Simulation summary

r2SCAN+U run on BaTbMn2O6 in Cmmm (remark: 4f levels left out) finished: calculated band gap = 0.00 eV
HSE run on C12H14CuN4O4 in #43 finished: calculated band gap = 4.27 eV
HSE run on Na4Sn2Si3O12 in #167 finished: calculated band gap = 5.22 eV
HSE run on K2LaPrS4 in #10 (remark: 4f levels left out) finished: calculated band gap = 3.29 eV
r2SCAN+rVV10 run on Rb3NaTh2S6 in #12 finished: calculated band gap = 3.30 eV
r²SCAN run on Cu4Zn8Sn in #139 finished: calculated band gap = 0.00 eV
r2SCAN+rVV10 run on BaLaAgTe3 in #11 finished: calculated band gap = 1.02 eV
r²SCAN run on Y6Ir2Sn in Immm finished: calculated band gap = 0.00 eV
r²SCAN run on La3Au2Zn4 in C2/m finished: calculated band gap = 0.00 eV
HSE run on (VO)2(SeO3)3 in #14 finished: calculated band gap = 3.33 eV
HSE run on Pa6NpN12 in R-3 finished: calculated band gap = 2.80 eV
r2SCAN+rVV10 run on Ba2SnTe4 in #11 finished: calculated band gap = 0.89 eV
HSE run on Sr6Bi2Ga12O27 in #146 finished: calculated band gap = 4.45 eV
HSE run on CaAlAsO in #186 finished: calculated band gap = 2.86 eV
HSE run on Cs2LiInBi2 in #72 finished: calculated band gap = 0.79 eV
HSE run on rock-salt tin monoselenide finished: calculated band gap = 0.00 eV; vs experimental value: SnSe (orthorhombic Pnma layered): band gap = 0.94 eV (powder, 300 K, diffuse reflectance)
HSE run on kesterite-type copper zinc silicon selenide finished: calculated band gap = 1.93 eV; vs experimental value: Cu2ZnSiSe4 (Pmn21): band gap = 2.35 eV (roughly, a direct gap, at room temperature, by electrolyte electroreflectance, on a single crystal)
HSE run on HgCd(SeCN)4 in #82 finished: calculated band gap = 3.25 eV
HSE run on FeTiV4O12 in #5 finished: calculated band gap = 1.65 eV
r²SCAN run on SrAuTeO6 in C2 finished: calculated band gap = 0.91 eV
HSE run on AcNiIrO6 in P312 finished: calculated band gap = 1.71 eV
HSE run on BaCoSiO4 in P63 finished: calculated band gap = 4.46 eV
HSE run on C10H7Cu3I2N2S in #12 finished: calculated band gap = 2.42 eV
HSE run on Fr2NaYbF6 in Fm-3m finished: calculated band gap = 6.59 eV
HSE run on MgHg3Se4 in #215 finished: calculated band gap = 0.76 eV
HSE run on Sr6Sb2O11 in #1 finished: calculated band gap = 4.31 eV
HSE run on PbCl2-type BaBrCl in Pnma finished: calculated band gap = 5.61 eV
HSE run on LuGaO3 in P63cm finished: calculated band gap = 4.62 eV
HSE run on Y7PdSe5 in #63 finished: calculated band gap = 0.00 eV
HSE run on Rb2KPuBr6 in P21/c finished: calculated band gap = 3.58 eV
HSE run on Na2MnScSe4 in #10 finished: calculated band gap = 0.00 eV
HSE run on cristobalite-type boron phosphate finished: calculated band gap = 9.52 eV